Calculated properties

ScAlO3 (R3c), neutral Sc vacancy, 40-atom cell
functional: PBE
theoretical widest band gap in the vicinity of the Fermi level: 4.359 eV
theoretical E_gap (HOMO-LUMO): 0.000 eV

Sb2STe2 (R3m, rhombohedral)
functional: PBE
theoretical widest band gap in the vicinity of the Fermi level: 0.423 eV
theoretical E_gap (HOMO-LUMO): 0.423 eV

calcite-type gallium orthoborate
functional: HSE06@PBE
theoretical widest band gap in the vicinity of the Fermi level: 6.042 eV
theoretical E_gap (HOMO-LUMO): 6.042 eV

chalcopyrite AgGaS2 (I-42d), Mg substituting for Ag, 1 in 8
functional: PBE
theoretical widest band gap in the vicinity of the Fermi level: 0.945 eV
theoretical E_gap (HOMO-LUMO): 0.000 eV
observed: undoped AgGaS2 (chalcopyrite, I-42d): band gap 2.55 eV

VTa3O10 (Pm, monoclinic)
functional: LAK
theoretical widest band gap in the vicinity of the Fermi level: 1.762 eV
theoretical E_gap (HOMO-LUMO): 1.762 eV

α-cristobalite silicon(IV) oxide (P4_12_12, tetragonal), neutral Si vacancy defect, 24-atom cell
functional: r2SCAN
theoretical widest band gap in the vicinity of the Fermi level: 3.820 eV
theoretical E_gap (HOMO-LUMO): 1.203 eV
observed: SiO2 (P3221): optical gap 8.5 eV (the onset of absorption, not the exciton's peak, at 80 K, by optical absorption, on a single crystal)

r-boron nitride
functional: HSE06
theoretical widest band gap in the vicinity of the Fermi level: 5.407 eV
theoretical E_gap (HOMO-LUMO): 5.407 eV
observed: optical gap 5.95 eV (3-layer polytype, 8 K, micro-photoluminescence)

WO3 (Pm-3m), neutral O vacancy, 32-atom cell
functional: PBEsol
remark: doubtful: the moment doesn't fit the electron count, so bands are partly filled on this k-mesh
theoretical widest band gap in the vicinity of the Fermi level: 0.551 eV
theoretical E_gap (HOMO-LUMO): 0.000 eV
observed: undoped WO3 (P21/c): band gap 2.7 eV